Calculated properties

Q: What does GGA-PBEsol give for WSi3C4 (Amm2, orthorhombic)?
A: The Debye temperature derived from elastic moduli is 631.4 K.

Task: estimate the GAM result for SrInO6I (P312, trigonal).
Answer: Debye temperature derived from elastic moduli 373.4 K

Q: What does GGA-PBEsol give for ZrAgAl (P-6m2)?
A: The Debye temperature derived from elastic moduli is 375.7 K.

Q: What does HSE12s+SOC give for PdPbF6 (R-3, rhombohedral) (remark: doubtful: it relaxed to a cell whose proportions differ from the given one's by over 8%)?
A: The Debye temperature derived from elastic moduli is 168.2 K.

Q: What does PET-OMAD-S (machine-learned potential) give for Hf3TiS8 (R-3m, rhombohedral)?
A: The Debye temperature derived from elastic moduli is 274.9 K.

Q: What does GGA-PBEsol give for BaMg3S4 (P63/mmc, hexagonal)?
A: The Debye temperature derived from elastic moduli is 407.4 K.

Q: What does PET-OMAD-S (machine-learned potential) give for Te (R-3, rhombohedral)?
A: The Debye temperature derived from elastic moduli is 140.2 K.
In the lab, Te (P3121) shows a Debye temperature of 152 K (compiled low-temperature limit).

Task: estimate the GGA-PBEsol result for HfTi3C2N2 (Pmmm).
Answer: Debye temperature derived from elastic moduli 781.5 K